Calculations on AlCu2Mn (Fm-3m) (on the lattice of MnNi2Al) with DFT-LDA yield a lowest optical phonon frequency at Γ (imaginary shown as negative) of 186.6 cm^-1.

With DFT (PBEsol), we obtain for GaAl6As5Bi2 (R3m) a K_0 of 59 GPa.

Calculations on BiPt2SbSc2 (P-4m2) with r²SCANh (remark: doubtful: it includes the strain energy of another functional's geometry) yield a ΔH_mix relative to ScPtSb (F-43m) and ScPtBi (F-43m) of 1.918 meV/atom.

With DFT-LDA, we obtain for NiBiIn4 (P4/mmm) a mean density of states in a window of roughly ±0.2 eV centred on E_F of 0.411 states/eV per atom, a polycrystalline shear modulus in the Voigt-Reuss-Hill approximation of 14.53 GPa, an E_Hill of 40.59 GPa, an elastic modulus C11 of 97.11 GPa, an elastic modulus C12 of 41.71 GPa and an elastic modulus C13 of 49.49 GPa.

With DFT (r2SCAN), we obtain for CuGdO2 (P63/mmc) (at 1.5 GPa) a volume of 15.8 Å³ per atom.

Calculations on La2YSc (Pmmm) with DFT (r2SCAN) yield a mean density of states in a window of roughly ±0.2 eV centred on E_F of 1.067 states/eV per atom, an average v_F of 3.349 10⁵ m/s, a direction-averaged Drude plasma frequency of 3.750 eV and a direction-averaged ρλ of 15.66 10⁻¹⁶ Ω m².

Calculations on CuIr2Zn4 (Cmmm) with DFT (r2SCAN) yield a resistivity ρ at 300 K of 6.2 μΩ·cm.

Calculations on BaNi3Cu2 (P6/mmm) with hybrid DFT (HSE06) yield a formation energy from the elements of 0.09 eV/atom.

With PET-OMat-S (machine-learned potential), we obtain for GeO2 (I4/m) a direction-averaged lattice contribution to the thermal conductivity at 300 K of 18.86 W m-1 K-1, a phonon thermal conductivity κ_ph in the plane normal to c at 300 K of 12.84 W m-1 K-1, a lattice thermal conductivity κ_L along c at 300 K of 30.91 W m-1 K-1 and an isotropic average of the lattice thermal conductivity tensor at 300 K in the absence of isotopic disorder of 19.34 W m-1 K-1. In experiments on GeO2 (P42/mnm), the thermal conductivity is 52.9 W/(m K) (film, 1100 nm, along c, 300 K, time-domain thermoreflectance).

Calculations on BBr2O3RbZn2 (R32) with DFT (PBEsol) yield a formation energy from the elements of -1.80 eV/atom.

With DFT (PBEsol), we obtain for rutile O2Sn (P42/mnm) (remark: without LO-TO splitting) a highest-frequency Γ mode without LO–TO splitting of 733 cm^-1. As measured, it has a highest zone-centre phonon of 776 cm⁻¹ (rutile, B2g Raman).

With DFT (r2SCAN), we obtain for ReRhCoSi (F-43m) (on the lattice of MnRhCoSi) (remark: without LO-TO splitting) a highest-frequency Γ mode without LO–TO splitting of 288 cm^-1.